Compound	Space group	Case	Functional	Remark	Calculated band gap [eV]	measured
BaRhCoSn2	No. 129	-	r²SCAN	-	0.0	-
RhPt2Al4	No. 12	-	HSE	-	0.0	-
Ni3AuSn6	No. 166	-	HSE	-	0.0	-
VHfTaC3	No. 107	-	mBEEF	-	0.0	-
PdSnSe3	No. 11	-	HSE12s	-	0.0	-
Au2Cu	P-62m	-	r²SCAN	-	0.0	-
K2PtSb2	No. 63	-	HSE	-	1.1	-
ZnSe (1 1 0) surface	No. 136	12.1 Å thin film	r²SCAN	doubtful: the cell's symmetry or starting geometry may have kept it from a lower structure	0.0	bulk ZnSe (sphalerite, F-43m): band gap = 2.58 eV (at Γ)
Y3CBi (10-10) surface	No. 194	11.7 Å thin film	HSEsol	-	0.0	-
HfSc3Zn2Al6	No. 160	-	HSE	-	0.0	-
SrGeOSe2 (1 0 0) surface	No. 19	7.0 Å thin film	HISS	-	3.7	bulk SrGeOSe2 (orthorhombic, P212121): band gap = 3.16 eV
Ti3Ni4Ge2Sn2	No. 71	-	TM	-	0.0	-
As2Se3	No. 164	two-dimensional structure, N = 3 layers	HSE06+D3	-	1.0	As2Se3 (P21/c): band gap = 1.99 eV (an indirect gap, at 10 K, by electroabsorption, on a single crystal)
FrGaS2 (0 0 1) surface	No. 15	10.9 Å thin film	HSE	-	3.6	-
SrTiO3 (10-11) surface	No. 148	4.4 Å thin film	HSE	-	4.7	bulk SrTiO3 (Pm-3m): band gap = 3.2 eV (298 K)
Y2Se3 (0 1 0) surface	No. 15	12.0 Å thin film	mBEEF	-	2.6	-
Ba4CaTe5	No. 166	-	r²SCAN	-	1.9	-
HfMoSb4	Cm	(010) surface, 9.0 Å film	DFT-LDA	-	0.0	-
Ti8PbSi3N4	R-3m	-	GGA-PBEsol	-	0.0	-
Zr3C2	R-3m	(11-20) surface, 9.9 Å film	DFT-LDA	-	0.0	-
Ni2Si	Fm-3m	(111) surface, 15.2 Å film	r2SCAN+rVV10	-	0.0	bulk Ni2Si (Pnma): band gap = 0 eV (metallic, no gap)
Ba2SiGeN4	No. 82	-	GGA-PBEsol	-	2.4	-
HfZrN	No. 156	-	HSE	-	0.0	-
V2MnRu3	No. 123	-	HSE	not the ground state	0.0	-